Simulation summary

compound & symmetry & system & method & remark & volume [Å³/atom] & experiment \\
\hline
Hf5S6Se4 & P-3m1 & P-3m1 order with 10% unlike pairs & PBE+D3(BJ) & - & 23 & - \\
Mn2Sr3O5 & Immm & - & PBE+U & - & 15 & - \\
anhydrite (CaSO4) & Cmcm & - & SevenNet-0 (machine-learned potential) & - & 13 & volume = 12.72 Å³/atom (diffraction) \\
Ga2NP & P3m1 & ε_biax = -2.4% in the (0001) plane & DFT (PBEsol) & - & 15 & - \\
ordered FeSe0.75Te0.25 & Pmm2 & - & SevenNet-l3i5 (machine-learned potential) & - & 16 & - \\
ZnSnS2 & P-6m2 & - & vdW-DF2 & - & 31 & - \\
SnHfPb2O6 & Pmm2 & - & DFT (PBEsol) & doubtful & 14 & - \\
alpha-quartz SiO2 & P3221 & +2% uniaxial strain along [0001] & MACE-MPA-0 (machine-learned potential) & - & 14 & unstrained SiO2 (P3221): volume = 13.03 Å³/atom (diffraction) \\
ordered Sb2S1.5Te1.5 & C2/m & ε_biax = -0.75% in the (100) plane & MACE-MPA-0+D3(BJ) (machine-learned potential) & - & 28 & - \\
SrAg2Si2 & I4/mmm & - & r2SCAN meta-GGA & - & 20 & volume = 20.11 Å³/atom (diffraction) \\
ordered ScTa0.5Nb0.5O4 & P2 & uniaxial strain ∥ [100]: -1.2% & MACE-MPA-0 (machine-learned potential) & - & 12 & - \\
CsCl-type AgSc & - & - & optB86b-vdW & - & 20 & volume = 19.86 Å³/atom (diffraction) \\
Ir2MoZrSi2 & Pmc21 & at a pressure of 4 GPa & DFT (PBE) & - & 15 & - \\
ordered Mg0.5Cd0.5Te & P-4m2 & uniaxial strain ∥ [001]: -0.8% & PET-OMat-S (machine-learned potential) & - & 35 & - \\
MgCo2O4 & Fd-3m & - & MACE-MPA-0 (machine-learned potential) & - & 10 & - \\
PtCr2Se2Te4 & P3m1 & ε_biax = +3% in the (0001) plane & rev-vdW-DF2 & - & 24 & - \\
RhRu2 & Cmcm & - & DFT (PBEsol) & - & 13 & - \\
ordered Ba2Hf0.5Zr0.5PbO6 & P4/mmm & - & DFT (PBE) & - & 16 & - \\
AlY3O6 & Cm & at a pressure of 4 GPa & PET-OMat-S (machine-learned potential) & - & 14 & - \\
Si6GeSn5 & P3m1 & ε_biax = -2% in the (0001) plane & PET-OMat-S+D3(BJ) (machine-learned potential) & - & 25 & - \\
greenockite (CdS) & - & - & AM05 & - & 25 & volume = 25.12 Å³/atom (diffraction) \\
CoNa5O4 & Pmn21 & - & PBE+U & - & 14 & CoNa5O4 (Pbca): volume = 14.00 Å³/atom (diffraction) \\
Au3Ag2Sn & C2/m & -1% biaxial strain in the (001) plane & r2SCAN meta-GGA & - & 18 & - \\
Pd3In2PCl & R3m & at 7.5 GPa & SevenNet-l3i5 (machine-learned potential) & - & 18 & - \\